DFT results

Task: estimate the r²SCAN+rVV10 shifted to the HSE06 gap result for Ga2AlAsSe3 in Cm, no. 8.
Answer: refractive index for 589 nm light polarised parallel to the b-axis 2.86, 589 nm refractive index along an indicatrix axis inclined at 27° to a 2.91 and refractive index n for 589 nm light polarised at 36° to the c axis 2.94

Q: What does r²SCAN shifted to the HSE06 gap give for AgPtPuO6 in P-31c?
A: The ordinary refractive index at 589 nm is 2.78 and the refractive index at 589 nm for light polarized along c is 2.68.

In experiments on Pb5Ge3O11 (P3), the refractive index is 2.12 (at 632.8 nm, in the basal plane) and the refractive index is 2.142 (mean index).
Q: What does r²SCAN shifted to the HSE06 gap give for Pb5Ge3O11 in P3, no. 143?
A: The ordinary refractive index at 589 nm is 2.11 and the refractive index at 589 nm for light polarized along c is 2.12.

Q: What does r²SCAN+U shifted to the HSE06 gap give for potassium cobalt chloride (KCoCl3) in P6_3/mmc, no. 194?
A: The ordinary refractive index at 589 nm is 1.72 and the refractive index at 589 nm for light polarized along c is 1.75.

Task: estimate the r²SCAN shifted to the HSE06 gap result for LiNb(PO4)2 in C2/m, no. 12.
Answer: refractive index n for 589 nm light polarised at 34° to the c axis 1.65, refractive index for 589 nm light polarised parallel to the b-axis 1.68 and 589 nm refractive index along an indicatrix axis inclined at 17° to a 1.71

Task: estimate the r²SCAN+U shifted to the HSE06 gap result for nickel palladium fluoride (Ni2PdF6) in P4_2/mnm, no. 136.
Answer: ordinary refractive index at 589 nm 1.64 and refractive index at 589 nm for light polarized along c 1.66

Q: What does r²SCAN shifted to the HSE06 gap give for Rb2LiRhH6 in P-3m1?
A: The ordinary refractive index at 589 nm is 1.79 and the refractive index at 589 nm for light polarized along c is 1.85.

Task: estimate the r²SCAN shifted to the HSE06 gap result for rubidium palladium rhodium fluoride (RbPdRhF6) in Imma, no. 74.
Answer: index of refraction along a at a wavelength of 589 nm 1.74, refractive index for 589 nm light polarised parallel to the b-axis 1.78 and refractive index at 589 nm for light polarized along c 1.75

Q: What does r²SCAN shifted to the HSE06 gap + SOC give for Cs2MgPo2 in Ibam, no. 72?
A: The index of refraction along a at a wavelength of 589 nm is 2.56, the refractive index for 589 nm light polarised parallel to the b-axis is 2.56 and the refractive index at 589 nm for light polarized along c is 2.68.

Q: What does r²SCAN shifted to the HSE06 gap give for lanthanum copper sulfide (LaCuS2) in Pnma, no. 62?
A: The index of refraction along a at a wavelength of 589 nm is 2.68, the refractive index for 589 nm light polarised parallel to the b-axis is 2.83 and the refractive index at 589 nm for light polarized along c is 2.80.

Q: What does r²SCAN shifted to the HSE06 gap give for lead tungsten oxide (Pb2WO5) in C2/m, no. 12?
A: The 589 nm refractive index along an indicatrix axis inclined at 35° to a is 2.10, the refractive index for 589 nm light polarised parallel to the b-axis is 2.14 and the refractive index n for 589 nm light polarised at 11° to the c axis is 2.19.

Q: What does r²SCAN shifted to the HSE06 gap give for sodium calcium uranium sulfide (Na2Ca3US6) in C2/m, no. 12?
A: The 589 nm refractive index along an indicatrix axis inclined at 10° to b is 2.13, the 589 nm refractive index along an indicatrix axis inclined at 15° to a is 2.13 and the refractive index n for 589 nm light polarised at 8° to the c axis is 2.18.

Q: What does r²SCAN+rVV10 shifted to the HSE06 gap give for cesium potassium sodium arsenide (Cs3KNa2As2) in P3m1, no. 156?
A: The ordinary refractive index at 589 nm is 3.19 and the refractive index at 589 nm for light polarized along c is 3.16.

Q: What does r²SCAN shifted to the HSE06 gap give for Pu2Br2F3 in C2/m, no. 12?
A: The refractive index for 589 nm light polarised parallel to the b-axis is 1.94, the refractive index n for 589 nm light polarised at 20° to the c axis is 1.98 and the 589 nm refractive index along an indicatrix axis inclined at 47° to a is 2.59.

Q: What does r²SCAN+U shifted to the HSE06 gap give for LiWF6 in P-1?
A: The 589 nm refractive index along an indicatrix axis inclined at 25° to b is 1.60, the refractive index n for 589 nm light polarised at 51° to the c axis is 1.63 and the 589 nm refractive index along an indicatrix axis inclined at 44° to a is 1.63.

Q: What does r²SCAN shifted to the HSE06 gap give for cesium rubidium cadmium germanide (CsRbCdGe) in Amm2, no. 38?
A: The index of refraction along a at a wavelength of 589 nm is 4.01, the refractive index for 589 nm light polarised parallel to the b-axis is 2.75 and the refractive index at 589 nm for light polarized along c is 3.71.